PET-OMat-S (machine-learned potential) predicts that CaMg6La (space group P-6m2) (remark: without LO-TO splitting) has a top optical phonon of 219 cm-1.
DFT-PBEsol predicts that Al2B2P3As (space group P3m1) has a volume of 16 Å³/atom.
DFT-r2SCAN gives Al3Cu2Mg (space group P4/mmm) a volume of 15 Å³/atom.
DFT-r2SCAN gives Zn2Si (space group Fm-3m) ((001) plane strained biaxially by +2%, remaining dimensions unchanged) (remark: without LO-TO splitting) a top optical phonon of 220 cm-1.
DFT-r2SCAN predicts that Ga2NAs (space group Pmc21) has a volume of 16 Å³/atom.
DFT-PBEsol predicts that CoPd5 (space group P4/mmm) (same cell size and shape as Rh5Co) has a calculated band gap of 0.0 eV.
DFT-r2SCAN predicts that HfNi2Si2 (space group I4/mmm) (at 10 GPa) has a volume of 13 Å³/atom.
DFT-PBEsol gives VNb2TaN4 (space group Pmm2) an elastic Debye temperature of 754.4 K.
DFT-HSE06 gives InScF6 (space group Fm-3m) a density of 3.329 g/cm³, a mean distance to the nearest neighbour of 2.022 Å, a lattice constant a of 8.174 Å and a mean distance from the In site to its 6 nearest neighbours of 2.073 Å.
PET-OMat-S (machine-learned potential) gives Ga5PtZr (space group P4/mmm) a shear modulus (Hill average) of 33.54 GPa, a Young's modulus (Hill average) of 90.77 GPa, an elastic constant C11 of 161.0 GPa, an elastic constant C12 of 60.03 GPa, an elastic constant C13 of 78.72 GPa and an elastic constant C33 of 173.4 GPa.
DFT-PBEsol predicts that InGa6N7 (space group R3m) (remark: doubtful: two programs disagree under PBEsol) has an energy of formation of -0.5 eV/atom.
DFT-r2SCAN predicts that defect stannite ZnIn2Se4 (space group I-42m) has a mean electronic relative permittivity of 6.753 and a long-wavelength refractive index (mean over directions) of 2.599. In experiments on ZnIn2Se4 (I-4), the electronic permittivity is 6.84 (film, nanostructure, transmittance and reflectance).
DFT-r2SCAN gives Y3O (space group R-3c) a density of states within about 0.2 eV of the Fermi level of 0.974 states/eV per atom.
vdW-DF3-opt2 predicts that Nb3TaS8 (space group C2/m) has an energy of formation of -1.2 eV/atom.
DFT-HSE06 gives stannite Cu2HgGeS4 (space group I-42m) (-0.5% biaxial strain in the (110) plane) a calculated smallest direct gap of 1.184 eV, an energy relative to the unstrained cell of 0.421 meV/atom and a mean in-plane stress, positive in tension of -0.665 GPa. When unstrained Cu2HgGeS4 (high-temperature orthorhombic, Pmn21) is measured, the band gap is 1.6 eV.
vdW-DF3-opt2 gives AlRhIrTa (space group I-4m2) a density of states within about 0.2 eV of the Fermi level of 0.400 states/eV per atom and a mean Fermi velocity of 3.484 10⁵ m/s.